At the HSE06 hybrid DFT level, a substitutional Gd impurity at the Nb site (Gd_Nb) (site 2 of 2) in triclinic BiNbO4 (bismuth orthoniobate) (P-1, No. 2) (1 in 4) shows a calculated energy gap between occupied and unoccupied states of 2.614 eV, a total magnetization of the cell of 7 Bohr magnetons and a largest on-site spin moment of 6.841 Bohr magnetons.
According to r2SCAN+rVV10, orthorhombic ScHf2NiCu2Al3 (010) (Amm2, No. 38) (5.6 Å film) has a DOS within ~0.2 eV of E_F of 0.855 states/eV per atom.
At the M08-HX level, a substitutional P impurity at the vanadium site (P_V) in zircon-type scandium orthovanadate (I41/amd, No. 141) (1 in 6) shows a calculated largest energy gap near the Fermi level of 7.801 eV and a calculated energy gap between occupied and unoccupied states of 7.801 eV. Experiment gives undoped ScVO4 (I41/amd) an optical gap of 3.49 eV (77 K, lowest band of the luminescence excitation spectrum).
According to DFT-LDA, a substitutional Co impurity at the Hg site (Co_Hg) in cinnabar mercury(II) telluride (8.33% Co) (remark: doubtful: the run may have ended in a false, metastable or unconverged electronic or spin state) has a total magnetization of the cell of 0.000 Bohr magnetons and a largest on-site spin moment of 0.000 Bohr magnetons.
At the r2SCAN+rVV10 level, monoclinic KNaZnO2 (001) (C2/c, No. 15) (6.7 Å film) shows a surface energy per unit area of 0.69 J m⁻².
According to r2SCAN meta-GGA, Nb4Al2CN (P-3m1) has a formation energy per atom of -0.73 eV/atom.
According to HSE06 hybrid DFT, orthorhombic RhAsS (100) (Pmn21, No. 31) (9.1 Å film) has a calculated energy gap of 0.00 eV. Experimentally, bulk RhAsS (phase not stated) has a band gap of 1.2 eV.
At the r2SCAN meta-GGA level, the (11-20) surface of Mg4IrRhGe2 (P-6m2) (10.7 Å film) shows an average nearest-neighbour interatomic distance of 2.605 Å, a slab thickness between the outermost nuclei of 8.785 Å and a shortest interatomic distance of 2.325 Å.
At the rSCAN level, trigonal B4P3As (11-20) (P3m1, No. 156) (8.1 Å film) shows a CBM depth below vacuum of 4.57 eV.
At the DFT (PBEsol) level, HfZr2Fe9 (R-3m) shows an average volume per atom of 13.0 Å3/atom.
According to r2SCAN meta-GGA, hexagonal BaTlSb (P63mc, No. 186) (remark: doubtful: it includes the strain energy of another functional's geometry) has a formation energy per atom of -0.83 eV/atom.
According to RS-DDH, rhombohedral Bi6WO12 (R-3, No. 148) has a calculated largest energy gap near the Fermi level of 3.592 eV and a calculated energy gap between occupied and unoccupied states of 3.592 eV.
At the r2SCAN meta-GGA level, monoclinic Ga2Ge2O7 (010) (C2/m, No. 12) (4.3 Å film) shows a calculated smallest direct gap of 2.613 eV.
At the r2SCAN+rVV10 level, P substituting for Te (site 2 of 7) in HfPd3Te7Se (P3m1) (1 in 21) shows a substitution energy of 0.81 eV.
At the r2SCAN meta-GGA level, a (101)-cut slab of Nb2Cu (about 8 Å thick) shows a DOS within ~0.2 eV of E_F of 1.181 states/eV per atom.
At the DFT (PBEsol) level, hexagonal Mg2PtAl (11-20) (P63/mmc, No. 194) (10.9 Å film) shows a work function of 4.27 eV.
According to r2SCAN meta-GGA, the (100) surface of Ga5PAs2Sb2 (I-4m2) (4.1 Å film) has a surface energy per unit area of 0.51 J m⁻².
At the PBEsol+D3(BJ) level, the (010) surface of Ag2SnTe3 (Fdd2) (13.5 Å film) shows a calculated energy gap of 0.37 eV. When bulk Ag2SnTe3 (phase not stated) is measured, the band gap is 0.08 eV (thermal gap, transport).
At the SevenNet-l3i5 (machine-learned potential) level, orthorhombic HfTi2VO8 (001) (Immm, No. 71) (9.9 Å film) shows a surface energy per unit area of 0.72 J m⁻².
According to rev-vdW-DF2, a substitutional Al impurity at the Si site (Al_Si) (9-fold site) in orthorhombic Y3Pt2Si3 (Cmcm, No. 63) (1 in 18) (remark: doubtful: it includes the strain energy of another functional's geometry) has a substitution energy of 0.82 eV.
At the DFT-LDA level, the (100) surface of Cr2As (P4/nmm) (8.7 Å film) (remark: doubtful) shows a calculated energy gap of 0.00 eV.
At the r2SCAN meta-GGA level, a substitutional Al impurity at the Ag site (Al_Ag) in chalcopyrite silver gallium ditelluride (1 in 8) shows an a-axis lattice constant of 6.390 Å, a c lattice constant of 12.20 Å, a mean dopant–neighbour distance over the 4 closest atoms of 2.663 Å and a relative variation of the volume per atom of 1.425 %.
At the mBJ level, orthorhombic ScNbO4 (scandium orthoniobate) (Cmmm, No. 65) shows a calculated energy gap of 2.96 eV. Experiment gives ScNbO4 (monoclinic wolframite-type, P2/c) a band gap of 4.8 eV (powder, UV-vis diffuse reflectance).
At the MACE-MPA-0 (machine-learned potential) level, a neutral missing Sc atom (v_Sc) in tetragonal ScNi2Zn (P4/mmm, No. 123) (32-atom cell, from the pure elements) shows an E_f of 3.08 eV.
According to vdW-DF3-opt1, orthorhombic CaCuIn2 (010) (Cmcm, No. 63) (10.6 Å film) has a work function of 3.09 eV.
At the HSE06 hybrid DFT level, a (100) film of Ca2Pd2Cu (about 7 Å thick (on the ordered crystal's own axes), with Sr for the outermost Ca) shows a work function of 2.84 eV.
At the r2SCAN meta-GGA level, the (10-10) surface of Sc2Mn3Ge (P63/mmc) (12.7 Å film) (remark: doubtful) shows a work function of 3.38 eV.
At the DFT (PBEsol) level, tetragonal Fe5Co4Pd (P4/m, No. 83) shows an elastic stiffness coefficient c13 of 186.8 GPa, an elastic stiffness coefficient c33 of 222.5 GPa, an elastic stiffness coefficient c44 of 127.1 GPa, a largest on-site spin moment of 2.800 Bohr magnetons, a Poisson's ratio (Hill) of 0.360 and a polycrystalline longitudinal sound velocity of 5.663 km s⁻¹.
At the mBEEF level, the (100) surface of Sc5AsSe5 (C2/m) (11.4 Å film) (remark: doubtful: it includes the strain energy of another functional's geometry) shows a surface energy per unit area of 1.21 J m⁻².
According to AM05, a neutral Sn interstitial (Sn_i) in hexagonal La3IrPd2Sn3 (P-62m, No. 189) (27-atom cell) has a DOS within ~0.4 eV of E_F of 0.398 states/eV per atom.
At the r2SCAN meta-GGA level, hexagonal Y3NiZn2Al3 (P-62m, No. 189) shows an a-axis lattice constant of 6.981 Å, a c lattice constant of 4.157 Å, a ρ of 5.085 g/cm^3, an average nearest-neighbour interatomic distance of 2.719 Å and a shortest interatomic distance of 2.616 Å.
At the GAM level, trigonal Sr2CN2F2 (11-20) (P-3m1, No. 164) (4.0 Å film) shows a calculated energy gap of 2.94 eV.